Simulation summary

* C10H10Cl4N2Pt [C2/m], at 6 GPa: rVV10 atomic volume 10 Å^3/atom; vs measured: C10H10Cl4N2Pt (C2/m) at ambient pressure: volume = 11.74 Å³/atom (173 K, diffraction)